When Mg$_{2}$PdAl (space group P4/mmm) is calculated with MACE-MPA-0 (machine-learned potential), the volume is 17.3 Å³/atom.

We ran MACE-MPA-0 (machine-learned potential) on MnPtFe6 (space group P-6m2) and found that its volume is 12.3 Å³/atom.

When keatite (SiO$_{2}$) (-4.5% [110] uniaxial strain) is calculated with HSE06 hybrid DFT, the calculated smallest direct gap is 7.513 eV. In the lab, unstrained SiO2 (P42/mnm) shows an optical gap of 8.75 eV (single crystal, 290 K, optical absorption threshold).

When MgZn$_{8}$ (space group I4/mmm) is calculated with r2SCAN meta-GGA, the density of states within about 0.2 eV of the Fermi level is 0.283 states/eV per atom.